formula  space group  system  theory  remark  result  experimental value
Ba2Cu3AgO4  C2/m  -  GGA-PBEsol  -  atomic volume 16.5 A^3/atom  -
beta-Sn  I41/amd  -2.4% uniaxial strain along [100]  r²SCAN  -  calculated Eg 0.00 eV  unstrained Sn (I41/amd): band gap = 0 eV (a metal, no gap)
inverse Heusler Fe2CoGa  -  -  PBEsol+SOC  -  total magnetic moment per atom 1.31 μ_B/atom  Fe2CoGa (L2_1, Fm-3m): saturation moment per atom = 1.27 μB
CaZnTeO5  C2/c  -  AM05+U  doubtful  hole conductivity effective mass (directional harmonic mean) 2.209 m0  -
TiGaSi  Cmcm  under biaxial strain of -2.4% in the (001) plane  HSE  -  atomic volume 14.3 A^3/atom  -
GeH3Cl  Cmc21  at 1.5 GPa  HSE06+D3  -  distance from H to its farthest first-shell neighbor 1.511 Å; ΔV/V0 -14.44 %  -
Mg2Er  I4_1/amd  -  r²SCAN  -  N(E) within ~0.4 eV of EF 1.868 states/eV per atom; spin polarization near the Fermi level -54.02 %; largest local spin magnetic moment μ_spin 2.716 μB  Mg2Er (P63/mmc): ordered moment = 7.6 μB (for Er, 3.7 K, neutron powder diffraction)
YCdCu  I4mm  keeping the YAgCu lattice  GGA-PBEsol  -  N(E) within ~0.2 eV of EF 0.554 states/eV per atom; average electron speed at the Fermi level 3.963 10⁵ m/s; direction-averaged Drude plasma frequency 4.094 eV; Drude plasma frequency for light polarized in the basal plane 4.222 eV; unscreened plasma frequency along c 3.826 eV; directionally averaged resistivity–mean free path product 14.94 10⁻¹⁶ Ω m²  -
Na2LiAu3C6  R32  -  HSE  -  electron effective mass m* 0.33 m0  -
tetragonal zircon BiVO4  I41/amd  -0.8% biaxial strain in the (001) plane  r²SCAN  -  atomic volume 14.2 A^3/atom  unstrained BiVO4 (I41/amd): volume = 14.63 Å³/atom (diffraction)
K3YLu2Te6  C2/m  -  r²SCAN  -  hole conductivity effective mass (directional harmonic mean) 0.345 m0; highest Γ-point phonon frequency of the simulation cell 164.8 cm⁻¹; ΔH_mix relative to KLuTe2 (R-3m) and KYTe2 (R-3m) 0.657 meV per atom  -
Ni5Cu  P4/mmm  keeping the Ni5Ag lattice  PBEsol+DMFT  -  largest screened d-shell local moment in the paramagnetic phase 0.392 μB; instantaneous d-shell moment (maximum over sites) 1.048 μB; quasiparticle mass enhancement 2.602  -
B2NP  Pmc21  -  HLE17  -  hole conductivity effective mass (directional harmonic mean) 0.417 m0  -
NbZr2C  Cmcm  under biaxial strain of +2% in the (010) plane  HSE  without LO-TO splitting  highest-frequency Γ mode without LO–TO splitting 490 cm⁻¹  -
InAlS3  R3m  under biaxial strain of +2.25% in the (0001) plane  HSE06+D3(BJ)  -  calculated Eg 2.65 eV  -
Zr3NbCN3  Amm2  -  PET-MAD-S 1.6 (machine-learned potential)  -  formation energy from the elements -1.60 eV per atom  -
AlBAs2  R3m  [1-100] axis strained uniaxially by -1%  GGA-PBEsol  -  calculated minimum direct band gap 0.522 eV  -
Fr2NaGaCl6  Fm-3m  -  r2SCAN+D3(BJ)-ATM  -  formation energy from the elements -1.95 eV per atom  -
GaAl2Sb3  P3m1  under 2 GPa  DFT-LDA  -  calculated Eg 0.72 eV  -
Ta5Ge  Cmmm  -  r²SCAN  -  formation energy from the elements -0.11 eV per atom  -
Ba2AuCu  Amm2  -  HSE  -  calculated Eg 0.00 eV  -
ScAlN2  Pmc2_1  -  HSE06+BSE  -  refractive index at 589 nm including excitonic effects 2.490  -
MgCN2  R-3m  [11-20] axis strained uniaxially by -0.8%  GLLB-SC  -  calculated minimum direct band gap 7.214 eV  -
In4TeSe2S  Cm  under biaxial strain of -4.5% in the (100) plane  HSE06+D3(BJ)  without LO-TO splitting  highest-frequency Γ mode without LO–TO splitting 306 cm⁻¹  -